Within r2SCAN meta-GGA, Mn$_{4}$AlGe (space group Amm2) is found to have a formation energy per atom of -0.18 eV atom⁻¹. Within r2SCAN meta-GGA, SrSc3As3 (space group P4/nmm) is found to have a formation energy per atom of -1.19 eV atom⁻¹. Co$_{2}$FeRuS$_{5}$ (space group I$\bar{4}$) was studied in r2SCAN+rVV10, where its formation energy per atom equals -0.51 eV atom⁻¹. Os$_{2}$Si (space group Cmcm) was studied in r2SCAN meta-GGA, where its formation energy per atom equals -0.12 eV atom⁻¹. Within r2SCAN meta-GGA, rhenium mononitride (space group Pm$\bar{3}$m) is found to have a formation energy per atom of -0.05 eV atom⁻¹. GdAlO$_{2}$ (space group P4/mmm) was studied in r2SCAN meta-GGA, where its formation energy per atom equals -2.95 eV atom⁻¹. Within r2SCAN+U+rVV10, CrSbF$_{10}$ (space group P2$_{1}$/c) is found to have a formation energy per atom of -2.37 eV atom⁻¹. CaNiSnN$_{2}$ (space group R3m) (spin polarisation off) was studied in r2SCAN meta-GGA, where its formation energy per atom equals -0.25 eV atom⁻¹. Ni2PdSnO5 (space group Pm) was studied in r2SCAN+U+rVV10, where its formation energy per atom equals -1.29 eV atom⁻¹. RhVOF$_{4}$ (space group P$\bar{1}$) was studied in r2SCAN+U, where its formation energy per atom equals -2.38 eV atom⁻¹. Mn$_{2}$Au$_{3}$Si (space group P4/nmm) was studied in r2SCAN meta-GGA, where its formation energy per atom equals -0.19 eV atom⁻¹. Within r2SCAN+U, A-type cerous oxide is found to have a formation energy per atom of -3.77 eV atom⁻¹. In the lab, it shows a formation enthalpy of -1796.2 kJ/mol (298 K). magnesium aluminum oxide (space group C2/m) was studied in r2SCAN meta-GGA, where its formation energy per atom equals -3.08 eV atom⁻¹. Experiment gives MgAl2O4 (spinel, Fd-3m) a formation enthalpy of -552.6 kcal/mol (298.15 K, equilibrium). Within r2SCAN meta-GGA, ZrTa$_{5}$C$_{2}$ (space group P2$_{1}$/m) is found to have a formation energy per atom of -0.49 eV atom⁻¹. Within r2SCAN+rVV10, YCrNbO$_{7}$ (space group P$\bar{1}$) is found to have a formation energy per atom of -2.78 eV atom⁻¹. Within r2SCAN meta-GGA, Zn$_{2}$Ga$_{2}$O$_{5}$ (space group C222$_{1}$) is found to have a formation energy per atom of -1.87 eV atom⁻¹. B$_{5}$C$_{2}$ (space group C2/c) was studied in r2SCAN meta-GGA, where its formation energy per atom equals -0.06 eV atom⁻¹. Within r2SCAN meta-GGA, Fe$_{3}$Rh$_{4}$In (space group P4/mmm) is found to have a formation energy per atom of -0.29 eV atom⁻¹. Within r2SCAN+rVV10, Ag3Zn3Sn2S6 (space group I-43m) is found to have a formation energy per atom of -0.60 eV atom⁻¹. NiAu$_{2}$ZrO$_{4}$ (space group Pm) was studied in r2SCAN+U, where its formation energy per atom equals -1.75 eV atom⁻¹. MnZr$_{3}$N$_{5}$ (space group C2/m) was studied in r2SCAN meta-GGA, where its formation energy per atom equals -1.47 eV atom⁻¹. Within r2SCAN meta-GGA, VMo2S4 (space group C2/m) is found to have a formation energy per atom of -0.98 eV atom⁻¹. Within r2SCAN+U, LuNiO$_{2}$ (space group I4$_{1}$/amd) is found to have a formation energy per atom of -2.45 eV atom⁻¹. Within r2SCAN meta-GGA, bixbyite indium sesquioxide (space group Ia$\bar{3}$) (spin polarisation off) is found to have a formation energy per atom of -1.85 eV atom⁻¹. When In2O3 (Ia-3) is measured, the formation enthalpy is -925.8 kJ/mol, or -1.919 eV/atom (298 K, Kubaschewski thermochemical tables). MnFe$_{3}$O$_{2}$(PO$_{4}$)$_{2}$ (space group C2) was studied in r2SCAN+U, where its formation energy per atom equals -2.13 eV atom⁻¹. NiCuSi$_{2}$ (space group P$\bar{3}$m1) was studied in r2SCAN meta-GGA, where its formation energy per atom equals -0.09 eV atom⁻¹. NaZnP (space group P63/mmc) was studied in r2SCAN meta-GGA, where its formation energy per atom equals -0.55 eV atom⁻¹. Within r2SCAN meta-GGA, BaGa2GeSe6 (space group P4212) (no spin) is found to have a formation energy per atom of -0.98 eV atom⁻¹. Within r2SCAN+U+rVV10, TiSbO$_{2}$(CO$_{3}$) (space group P2$_{1}$/m) is found to have a formation energy per atom of -1.98 eV atom⁻¹. Within r2SCAN+rVV10, MgTeO4 (space group P21/c) is found to have a formation energy per atom of -1.84 eV atom⁻¹. TiSi$_{2}$N$_{4}$ (space group P6$_{3}$/mmc) was studied in r2SCAN meta-GGA, where its formation energy per atom equals -1.25 eV atom⁻¹. Within r2SCAN meta-GGA, NbCrGe (space group P4/nmm) is found to have a formation energy per atom of -0.32 eV atom⁻¹.